Simulation summary

Within GGA-PBEsol, trigonal PbSe3Sn2 [P-3m1] (remark: without LO-TO splitting) is found to have an ω_max(Γ) of 157 cm^-1.
YScIn2N4 [I-4m2] was studied in GGA-PBEsol, where its volume equals 12.7 Å³/atom.
Fe2Si [P-3m1] (no spin) was studied in r2SCAN meta-GGA, where its calculated bandgap equals 0.00 eV.
Within r2SCAN meta-GGA, cubic ordered Mg0.25Zn0.75S [P-43m] is found to have an average electron effective mass of 0.21 m_0.
tetragonal CoMnSe2 [P-4m2] was studied in r²SCAN+SOC, where its calculated bandgap equals 0.00 eV.
Within r2SCAN meta-GGA, NaGaAs [C2/m] is found to have a volume of 21.8 Å³/atom.
monoclinic AlBi3Mo4N12 [C2] was studied in HSE06 hybrid DFT, where its volume equals 14.5 Å³/atom.
hexagonal lanthanum monogermanide (LaGe) [P63/mmc] (initially NiAs-type) was studied in GGA-PBEsol, where its volume equals 29.5 Å³/atom. Measurements on LaGe (Cmcm) find a volume of 26.46 Å³/atom (diffraction).
tetragonal F4SrZn [I41/a] ((100) in-plane biaxial strain of +0.5%) was studied in GGA-PBEsol, where its onset energy of strong light absorption (abs. coeff. 10/μm) equals 6.173 eV, its reflectance R at λ = 589 nm equals 4.580 %, its refractive index at a wavelength of 589 nm equals 1.545, its k (589 nm) equals 0.000, its refractive index at a wavelength of 193 nm equals 1.731 and its k (193 nm) equals 0.178. When unstrained F4SrZn (I41/a) is measured, the refractive index is 1.455 (at 589 nm, mean index of uniaxial crystal).
Hg3Ni4Si [P4/mmm] (at 9 GPa) was studied in r2SCAN meta-GGA, where its calculated bandgap equals 0.00 eV.
triclinic C16H22Br6F2N2Sn [P-1] was studied in HSE06+D3(BJ) (remark: doubtful: the cell isn't fully relaxed), where its calculated bandgap equals 3.28 eV. Experimentally, C16H22Br6F2N2Sn (P-1) has an optical gap of 2.58 eV.
Y4BiTe3 [P2/c] was studied in PET-MAD-S 1.6 (machine-learned potential), where its volume equals 29.8 Å³/atom.
Within HSEsol, tetragonal Co2Fe2MnPd [P4mm] is found to have a net spin moment of 2.39 μB/atom.
orthorhombic CuGaScTe4 [P222] was studied in GGA-PBEsol, where its density of states within about 0.2 eV of the Fermi energy equals 0.586 states/eV per atom.
indium vanadate-V ((100) in-plane biaxial strain of +2%) was studied in CHGNet 0.3.0 (machine-learned potential), where its volume equals 11.8 Å³/atom. When unstrained InVO4 (Cmcm) is measured, the volume is 13.53 Å³/atom (diffraction).
Within PBEsol+D3, SiH4 [C2/c] (at 2 GPa) (remark: doubtful: it relaxed to a cell whose proportions differ from the given one's by over 8%) is found to have a volume of 9.1 Å³/atom.
Within r2SCAN meta-GGA, monoclinic Ba2O2SnTe2 [P21/m] is found to have an optical transition energy (median) of 5.472 eV.
Within r2SCAN meta-GGA, orthorhombic Co2Mg3Y2 [Cmmm] ([100], [010] shear strain component = +2.4%) is found to have a mean distance to the closest neighbouring atom of 2.719 Å, a shortest bond length from Co to its first coordination sphere of 2.210 Å and a d_max from Co to its first coordination shell of 2.233 Å.
Within SevenNet-l3i5+D3(BJ) (machine-learned potential), C3H20N4S10 [Fmm2] is found to have a volume of 12.8 Å³/atom.
Within MS1, SrPdSb [P63/mmc] is found to have a density of states within about 0.2 eV of the Fermi energy of 0.847 states/eV per atom.
trigonal GeO8Si2Zr [P3] was studied in r²SCAN+rVV10 (remark: doubtful: it includes the strain energy of another functional's geometry), where its formation enthalpy equals -2.80 eV per atom.
Al5N2PAs2 [R3m] was studied in GGA-PBEsol, where its density of states within about 0.2 eV of the Fermi energy equals 0.086 states/eV per atom.
Hf5PbSe8 [C2/m] (+1% biaxial strain in the (100) plane) was studied in r²SCAN+rVV10, where its density of states within about 0.4 eV of the Fermi energy equals 0.442 states/eV per atom, its ΔE vs. the undeformed cell equals 1.968 meV per atom and its half-trace of the in-plane stress tensor (compression negative) equals 1.336 GPa.
Within PET-OMat-S (machine-learned potential), hexagonal gallium(III) telluride (Ga2Te3) [P61] is found to have a formation enthalpy of -0.32 eV per atom. As measured, Ga2Te3 (F-43m) has a formation enthalpy of -193 kJ/mol (298 K, calorimetry).
MgCdZnHgTe4 [Pmm2] (-1% uniaxial strain along [010]) was studied in TASK, where its calculated bandgap equals 1.67 eV.
orthorhombic Ba3F2Sn [Cmcm] (at 1 gigapascals) was studied in GGA-PBEsol, where its volume equals 30.9 Å³/atom.
Within GGA-PBEsol, tetragonal AsInNi5 [P4/mmm] is found to have a density of states within about 0.2 eV of the Fermi energy of 0.233 states/eV per atom.
Within MACE-MPA-0 (machine-learned potential), LiMgSc8Cd2Zn4 [P2/m] is found to have a volume of 20.3 Å³/atom.
Within HSE06 hybrid DFT, rhombohedral Co6MoNi3Ti2 [R3m] is found to have a formation enthalpy of 0.16 eV per atom.
Within GGA-PBEsol, orthorhombic BaPdSn2 [Cmcm] is found to have a formation enthalpy of -0.74 eV per atom.
trigonal Cd4Se5TeZn2 [P3m1] was studied in PET-MAD-S 1.6 (machine-learned potential), where its volume equals 27.7 Å³/atom.
Within GGA-PBEsol, tetragonal Al3Fe2Ru [P4/mmm] is found to have a wavenumber of the lowest-lying optical phonon at the Brillouin zone centre (negative if imaginary) of 148.8 cm^-1.